KTcO3 (Pm-3m) by r²SCAN+rVV10 -> V/N 11.6 A^3/atom
Hf5Au10Zn3In2 (105) surface (I4/mmm) by r²SCAN -> surface energy 1.28 J/m2
CsRh4GeSiAs (P4/nmm) by r²SCAN -> crystal density 7.25 g cm⁻³, energy above the convex hull of competing phases 29 meV per atom, electronic density of states at the Fermi level N(EF) 0.51 per eV per atom
Ba6Hf3O10(O2)2 (C2/m) by r²SCAN+rVV10 -> V/N 16.1 A^3/atom
alpha-sodium ferrite by r²SCAN+U -> V/N 10.6 A^3/atom [observed: NaFeO2 (Pna21): volume = 13.60 Å³/atom (diffraction)]
Nb2S3 (P6322) by r²SCAN -> enthalpy of formation -1.34 eV atom⁻¹
AgPN2 (I-42d) by r²SCANh -> calculated minimum direct band gap 3.96 eV, crystal density 6.32 g cm⁻³, energy above the convex hull of competing phases 102 meV per atom
monoclinic lanthanum tantalate by HSEsol -> enthalpy of formation -3.44 eV atom⁻¹
Mo3Ni20B6 (C2/m) by r²SCAN -> V/N 9.9 A^3/atom
KLiBaSrH6 (F-43m) by r²SCAN -> enthalpy of formation -0.41 eV atom⁻¹
K19BaO(CN2)8F3 (Cm) by HSE -> calculated bandgap energy 4.53 eV
SrIrIn2 (Cmcm) by rev-vdW-DF2 -> crystal density 8.81 g cm⁻³, energy above the convex hull of competing phases -40 meV per atom, electronic density of states at the Fermi level N(EF) 0.46 per eV per atom